DFT results

Measurements on CsPb2Br5 (I4/mcm) find an optical gap of 3.26 eV (tetragonal, powder, UV-visible absorption spectroscopy). Within HSE06, tetragonal CsPb2Br5 in I4/mcm is found to have a computed band gap of 3.92 eV.
Experimentally, PbCu2O2 (C2/c) has a volume of 15.08 Å³/atom (diffraction). Within PBEsol, PbCu2O2 in C2/c is found to have a volume of 14.6 Å3/atom.
Within HSE06, cementite-type Pd3Si is found to have a volume of 14.4 Å3/atom.
In experiments on MnWO4 (P2/c), the refractive index is 2.22 (huebnerite, at 589 nm) and the size of the birefringence is 0.13 (hübnerite, single crystal, at 589 nm). MnWO4 in P2/c (geometry optimized at the r²SCAN+rVV10 level) was studied in HSE06 (remark: on the structure from r²SCAN+rVV10, of the electrons alone, at long wavelengths), where its index of refraction equals 2.24 and its refractive index anisotropy (Δn) equals 0.158.